Simulation summary

YBCO (Ba2YCu3O7) by r²SCAN+D3 -> a-axis length 3.807 angstrom, lattice parameter b 3.858 angstrom, lattice constant c 11.561 angstrom [experiment: a = 3.821, b = 3.885, c = 11.676 Å (diffraction, on the paper's own axes)]
monoclinic ClNbO$_8$Pb$_2$Se$_2$ (P2$_1$) by MS2 -> a-axis length 8.661 angstrom, lattice parameter b 5.415 angstrom, lattice constant c 10.785 angstrom, β angle 112.45 deg
rocksalt sodium chloride (Fm$\bar{3}$m) by revPBE -> a-axis length 5.825 angstrom [experiment: a = 5.64 Å]
orthorhombic NaO$_6$ScSe$_2$ (Pnma) by revTPSS -> a-axis length 12.826 angstrom, lattice parameter b 5.530 angstrom, lattice constant c 8.241 angstrom [experiment: a = 12.807, b = 5.465, c = 8.141 Å (298 K, diffraction, on the paper's own axes)]
rutile-type iridium oxide by AM05 -> a-axis length 4.474 angstrom, lattice constant c 3.146 angstrom [experiment: a = 4.49, c = 3.14 Å (rutile)]
GdPt2 (Fd-3m) by AM05 -> a-axis length 7.607 angstrom [experiment: a = 7.637 Å (MgCu2 type)]
orthorhombic bismuth tantalate (Pnna) by revPBE -> a-axis length 5.789 angstrom, lattice parameter b 12.000 angstrom, lattice constant c 5.085 angstrom [experiment: a = 5.638, b = 11.773, c = 4.961 Å (diffraction, on the paper's own axes)]
chalcopyrite zinc germanium phosphide by r²SCAN-L -> a-axis length 5.457 angstrom, lattice constant c 10.743 angstrom [experiment: a = 5.465, c = 10.771 Å (chalcopyrite, 298 K)]
rhombohedral rhenium trichloride (R$\bar{3}$m) by GGA-PBE (remark: it relaxed far from the starting structure) -> a-axis length 10.340 angstrom, lattice constant c 24.731 angstrom [experiment: a = 10.27, c = 20.37 Å]
livingstonite (HgS$_8$Sb$_4$) by rVV10 -> a-axis length 21.777 angstrom, lattice parameter b 4.006 angstrom, lattice constant c 30.891 angstrom, β angle 104.96 deg
hcp thulium (P6$_3$/mmc) by GGA-PBE -> a-axis length 3.561 angstrom, lattice constant c 5.528 angstrom [experiment: a = 3.538, c = 5.554 Å (α, 298 K)]
EuBiW2O9 (Pnma) by PBE+U -> a-axis length 33.181 angstrom, lattice parameter b 5.760 angstrom, lattice constant c 3.968 angstrom [experiment: a = 32.295, b = 5.652, c = 3.985 Å (293 K, diffraction, on the paper's own axes)]